DFT results

Task: estimate the DFT-HSE06 result for CdGeSbP [Cc].
Answer: calculated direct gap E<sub>g</sub>^dir 0.79 eV

Q: What does DFT-HSE06 give for CaMg<sub>2</sub>P<sub>2</sub> [P-3m1]?
A: The calculated direct gap E<sub>g</sub>^dir is 3.19 eV.

Task: estimate the DFT-HSE06 result for Mg<sub>2</sub>CdSe<sub>3</sub> [Cc].
Answer: calculated direct gap E<sub>g</sub>^dir 2.83 eV, calculated E<sub>g</sub> (with SOC) 2.70 eV, mass per unit volume 4.05 g/cm³ and signed distance to the hull of all other phases (positive above) 5 meV atom⁻¹

Task: estimate the DFT-HSE06 result for Ba<sub>2</sub>ZrNb<sub>2</sub>O<sub>9</sub> [P6<sub>3</sub>/mmc].
Answer: calculated direct gap E<sub>g</sub>^dir 3.51 eV, calculated E<sub>g</sub> (with SOC) 3.49 eV, mass per unit volume 5.38 g/cm³ and signed distance to the hull of all other phases (positive above) 83 meV atom⁻¹

Q: What does DFT-HSE06 give for Mg<sub>2</sub>Sn<sub>3</sub>O<sub>8</sub> [P6<sub>3</sub>mc]?
A: The calculated direct gap E<sub>g</sub>^dir is 3.96 eV and the calculated E<sub>g</sub> (with SOC) is 3.96 eV.

Q: What does DFT-HSE06 give for Pr<sub>2</sub>SeS<sub>2</sub> [P-3m1] (remark: 4f levels left out)?
A: The calculated direct gap E<sub>g</sub>^dir is 2.87 eV.

Q: What does DFT-HSE06 give for orthorhombic-II hafnium dioxide?
A: The calculated direct gap E<sub>g</sub>^dir is 4.98 eV.
When HfO2 (phase not stated) is measured, the smallest direct gap is 5.9 eV.

Q: What does DFT-HSE06 give for Ba<sub>4</sub>Hf<sub>3</sub>O<sub>10</sub> [I4/mmm]?
A: The calculated direct gap E<sub>g</sub>^dir is 5.31 eV and the calculated E<sub>g</sub> (with SOC) is 5.16 eV.

Q: What does DFT-HSE06 give for magnesium metaniobate (MgNb<sub>2</sub>O<sub>6</sub>) [P4<sub>2</sub>/mnm]?
A: The calculated direct gap E<sub>g</sub>^dir is 3.66 eV, the calculated E<sub>g</sub> (with SOC) is 3.63 eV, the mass per unit volume is 4.99 g/cm³ and the signed distance to the hull of all other phases (positive above) is 36 meV atom⁻¹.
In the lab, MgNb2O6 (Pbcn) shows an optical gap of 4.2 eV (single crystal, 15 K, optical absorption edge). In the lab, MgNb2O6 (magnocolumbite, Pbcn) shows a density of 4.99 g/cm³.

Task: estimate the r2SCANh result for Ge<sub>2</sub>Te<sub>3</sub> [P-3].
Answer: calculated direct gap E<sub>g</sub>^dir 2.08 eV, calculated E<sub>g</sub> (with SOC) 1.97 eV, mass per unit volume 4.34 g/cm³ and signed distance to the hull of all other phases (positive above) -17 meV atom⁻¹

Q: What does HSE06+D3 give for PtPS [Pbcn]?
A: The calculated direct gap E<sub>g</sub>^dir is 2.57 eV, the calculated E<sub>g</sub> (with SOC) is 2.30 eV and the mass per unit volume is 8.12 g/cm³.

Task: estimate the DFT-HSE06 result for Hg<sub>2</sub>CdSeS<sub>2</sub> [I-4m2].
Answer: calculated direct gap E<sub>g</sub>^dir 0.64 eV and calculated E<sub>g</sub> (with SOC) 0.59 eV

Task: estimate the r2SCAN+rVV10 result for Cd<sub>4</sub>Se<sub>3</sub>S [Pmn2<sub>1</sub>].
Answer: calculated direct gap E<sub>g</sub>^dir 1.20 eV

Task: estimate the DFT-HSE06 result for Ca2InCl5 [P21/c].
Answer: calculated direct gap E<sub>g</sub>^dir 4.17 eV

Q: What does DFT-HSE06 give for Pb<sub>3</sub>TiO<sub>5</sub> [P2<sub>1</sub>]?
A: The calculated direct gap E<sub>g</sub>^dir is 3.81 eV and the calculated E<sub>g</sub> (with SOC) is 3.39 eV.

Q: What does DFT-HSE06 give for As<sub>2</sub>TeSe<sub>2</sub> [P2<sub>1</sub>/m]?
A: The calculated direct gap E<sub>g</sub>^dir is 0.38 eV and the calculated E<sub>g</sub> (with SOC) is 0.29 eV.
Experiment gives As2TeSe2 (amorphous) an optical gap of 1.0 eV (298 K, glass; edge at 15% transmission, 0.178 cm thick (absorption about 8 cm-1), optical transmission).

Task: estimate the DFT-HSE06 result for BiGa<sub>2</sub>S<sub>4</sub> [P4/nnc].
Answer: calculated direct gap E<sub>g</sub>^dir 3.43 eV and calculated E<sub>g</sub> (with SOC) 2.42 eV

Task: estimate the DFT-HSE06 result for CsBaPS<sub>4</sub> [Pnma].
Answer: calculated direct gap E<sub>g</sub>^dir 3.50 eV and calculated E<sub>g</sub> (with SOC) 3.46 eV

Task: estimate the DFT-HSE06 result for clinopyroxene SrCoGe<sub>2</sub>O<sub>6</sub>.
Answer: calculated direct gap E<sub>g</sub>^dir 3.60 eV, mass per unit volume 5.09 g/cm³ and signed distance to the hull of all other phases (positive above) 0 meV atom⁻¹

Q: What does DFT-HSE06 give for ilmenite cadmium metatitanate [R-3]?
A: The calculated direct gap E<sub>g</sub>^dir is 4.79 eV.
In the lab, CdTiO3 (R-3) shows a band gap of 4.03 eV (film, 174.85 nm, UV-Vis transmission).

Q: What does DFT-HSE06 give for In5SnSb3Te [P1]?
A: The calculated direct gap E<sub>g</sub>^dir is 0.23 eV, the calculated E<sub>g</sub> (with SOC) is 0.00 eV, the mass per unit volume is 5.52 g/cm³ and the signed distance to the hull of all other phases (positive above) is 11 meV atom⁻¹.

Task: estimate the B3LYP result for Mg9Hg7O16 [C2/m] (no spin).
Answer: calculated direct gap E<sub>g</sub>^dir 3.79 eV and mass per unit volume 7.11 g/cm³

Q: What does DFT-HSE06 give for cubic trizirconium tetranitride?
A: The calculated direct gap E<sub>g</sub>^dir is 1.56 eV.
Measurements on it find a band gap of 1.6 eV (cubic Th3P4 type, direct; spectroscopy combined with theory, soft X-ray spectroscopy).

Q: What does DFT-HSE06 give for K<sub>2</sub>SrSnTe<sub>4</sub> [P2<sub>1</sub>2<sub>1</sub>2]?
A: The calculated direct gap E<sub>g</sub>^dir is 1.58 eV and the calculated E<sub>g</sub> (with SOC) is 1.50 eV.